First-principles data

## CsCl-type CoSi, +6.75% shear, axes [001] and [110]
OFR2 results
net magnetic moment: 0.35 μB/atom

## CaLa2SiN (space group P4/mmm)
WC results
density of states within about 0.2 eV of the Fermi level: 0.464 states/eV per atom

## Ba2HfPtO6 (space group Fm-3m)
DFT (r2SCAN) results
remark: doubtful
mean electron effective mass: 0.47 m_e

## Bi3SbS4F4 (space group Pm)
rVV10 results
remark: doubtful: the cell and its end members may not have kept one structure
energy of mixing from BiSF and SbSF in the Pnma structure: 0.738 meV/atom

## beta-MgAgSb (space group P4/nmm), +1.5% biaxial strain in the (100) plane
DFT (r2SCAN) results
volume: 22.6 Å³/atom
measured: unstrained MgAgSb (I-4c2): volume = 22.27 Å³/atom (diffraction)

## Ti2RuSi2 (space group C2/m)
DFT (r2SCAN) results
highest zone-centre vibration of the computed cell: 507.7 cm⁻¹

## Li3VSe4 (space group P-43m)
DFT (r2SCAN) results
volume: 29.1 Å³/atom

## NiZnAs (space group P4/nmm)
DFT-LDA results
remark: doubtful: it includes the strain energy of another functional's geometry
formation energy: -0.26 eV/atom

## In2AlGa3P6 (space group P1)
PET-OMAD-S (machine-learned potential) results
bulk modulus: 74 GPa

## zircon-type HfSiO4, ε_biax = +2% in the (110) plane, all other strains zero
hybrid DFT (HSE06) results
mean distance to the nearest neighbour: 1.724 Å
shortest distance from O to its first shell of neighbours: 1.639 Å
longest distance from O to its first shell of neighbours: 1.639 Å

## Hf2MoIn (space group P4/mmm)
r2SCAN-L results
density of states within about 0.2 eV of the Fermi level: 0.541 states/eV per atom
mean Fermi velocity: 4.203 10⁵ m/s

## TiCuZn (space group P63/mmc)
hybrid DFT (HSE06) results
density of states within about 0.2 eV of the Fermi level: 0.468 states/eV per atom

## Sr2SI2 (space group R-3m)
HSE06+D3 results
remark: without LO-TO splitting
highest zone-center phonon frequency: 221 cm-1

## CdZn3S3Te (space group P3m1), +1.5% uniaxial strain parallel to [1-100]
DD-r2SCANH results
theoretical smallest direct gap: 1.526 eV

## Te2Se (space group R3m), +2.4% (0001) biaxial strain
r2SCAN+rVV10 results
energy relative to the unstrained cell: 8.018 meV/atom
mean in-plane stress, positive in tension: 1.690 GPa

## CaZnOTe (space group P63mc)
PET-OMAD-S (machine-learned potential) results
remark: without LO-TO splitting
highest zone-center phonon frequency: 561 cm-1

## Cu2SiSTeSe (space group P21)
DFT (PBEsol) results
theoretical band gap: 0.57 eV

## ZrRhAl5 (space group P4/mmm)
HISS results
lowest optical phonon at the zone centre (negative if imaginary): 155.3 cm⁻¹

## ZnPb3O4 (space group Pmm2)
DFT-LDA results
lowest optical phonon at the zone centre (negative if imaginary): 48.73 cm⁻¹

## OsHBr6 (space group C2/m)
TPSSh results
largest spin moment on one atom: 1.842 μB

## TaReS3Te (space group P3m1)
rVV10 results
elastic constant C33: 69.75 GPa
elastic constant C44: 12.26 GPa
Poisson's ratio (Hill average): 0.284

## GaAl7As8 (space group P3m1)
hybrid DFT (HSE06) results
theoretical smallest direct gap: 2.092 eV

## NaMoTl2F6 (space group Fm-3m), +1% (111) biaxial strain
PBEsol+DMFT results
theoretical band gap: 3.23 eV

## Zr2CAs (space group R3m)
DFT (PBEsol) results
volume: 16.0 Å³/atom